Computed values

r2SCAN run on orthorhombic ordered PtGe0.5Si0.5(100) slab in Pmma, 9.9 Å film finished: density of states within about 0.2 eV of the Fermi level = 0.140 states/eV per atom
PBEsol run on orthorhombic PdSe2(100) slab in Pbca, 9.5 Å film finished: density of states within about 0.2 eV of the Fermi level = 0.428 states/eV per atom
LDA run on L12 Fe3Pt(111) slab in Pm-3m, 4.3 Å film finished: density of states within about 0.2 eV of the Fermi level = 1.407 states/eV per atom, spin polarisation near the Fermi level = -65.04 %, largest spin moment on one atom = 2.778 μB
r2SCAN run on tetragonal TiWO4(100) slab in I-4m2, 7.9 Å film (remark: doubtful) finished: density of states within about 0.2 eV of the Fermi level = 0.139 states/eV per atom
r2SCAN+rVV10 run on hexagonal Al3Lu(0001) slab in P63/mmc, 9.2 Å film finished: density of states within about 0.2 eV of the Fermi level = 0.613 states/eV per atom
PBE run on fcc Co(110) slab, 9.8 Å film (remark: doubtful) finished: density of states within about 0.2 eV of the Fermi level = 2.683 states/eV per atom
optB88-vdW run on rhombohedral NbZrC2(11-20) slab in R-3m, 8.0 Å film finished: density of states within about 0.2 eV of the Fermi level = 0.292 states/eV per atom
PBEsol run on orthorhombic CuNiCo in Imm2 finished: density of states within about 0.2 eV of the Fermi level = 1.159 states/eV per atom, mean Fermi velocity = 2.364 10⁵ m/s, spin polarisation near the Fermi level = -73.25 %, largest spin moment on one atom = 1.676 μB
PBEsol run on tetragonal CuTh2(101) slab in I4/mcm, 8.9 Å film finished: density of states within about 0.2 eV of the Fermi level = 1.359 states/eV per atom
PBEsol run on orthorhombic Mo2WTa2(010) slab in Fmmm, 4.6 Å film finished: density of states within about 0.2 eV of the Fermi level = 1.208 states/eV per atom
PBE run on SbAs in R3m, (11-20) surface, 4.0 Å film finished: density of states within about 0.2 eV of the Fermi level = 0.280 states/eV per atom
LDA run on rhombohedral FeNi(10-10) slab in R-3m, 4.4 Å film finished: density of states within about 0.2 eV of the Fermi level = 1.206 states/eV per atom, spin polarisation near the Fermi level = -72.64 %, largest spin moment on one atom = 2.942 μB
PBEsol run on cubic PtSc2Li(110) slab in Fm-3m, 6.9 Å film finished: density of states within about 0.2 eV of the Fermi level = 1.202 states/eV per atom
PBE+SOC run on Ru in Fm-3m finished: density of states within about 0.2 eV of the Fermi level = 1.022 states/eV per atom, mean Fermi velocity = 7.066 10⁵ m/s
LDA run on orthorhombic Zr3CN2 in Immm finished: density of states within about 0.2 eV of the Fermi level = 0.280 states/eV per atom
PBE run on trigonal Sn2AlAu(11-20) slab in P-3m1, 9.0 Å film finished: density of states within about 0.2 eV of the Fermi level = 0.358 states/eV per atom
PBE run on Pb2CGe in R3m, (11-20) surface, 8.2 Å film finished: density of states within about 0.2 eV of the Fermi level = 0.366 states/eV per atom
PBE run on beta-FeB in Pnma finished: density of states within about 0.2 eV of the Fermi level = 0.784 states/eV per atom, spin polarisation near the Fermi level = -75.11 %, largest spin moment on one atom = 1.196 μB [experiment: ordered moment = 1.1 μB (for Fe, 4 K, magnetisation)]
PBE run on ReRh, (110) film, about 10 Å thick ({100} on the underlying cubic axes), with Co for the outermost Rh finished: density of states within about 0.2 eV of the Fermi level = 1.305 states/eV per atom, spin polarisation near the Fermi level = -9.23 %, largest spin moment on one atom = 0.886 μB
r2SCAN run on tetragonal NbTiO4 in I-4m2 finished: density of states within about 0.2 eV of the Fermi level = 0.403 states/eV per atom, spin polarisation near the Fermi level = 78.09 %, largest spin moment on one atom = 0.407 μB
PBE run on monoclinic NiCoSi2(001) slab in P21, 8.8 Å film finished: density of states within about 0.2 eV of the Fermi level = 0.500 states/eV per atom
PBE run on monoclinic Sn2Cd2Ni3(001) slab in C2/m, 4.9 Å film finished: density of states within about 0.2 eV of the Fermi level = 0.742 states/eV per atom
PBE run on monoclinic ZrHfCo4Si4(010) slab in C2/m, 7.5 Å film finished: density of states within about 0.2 eV of the Fermi level = 1.047 states/eV per atom
PBEsol run on Ti2Nb3CN4 in Immm finished: density of states within about 0.2 eV of the Fermi level = 0.422 states/eV per atom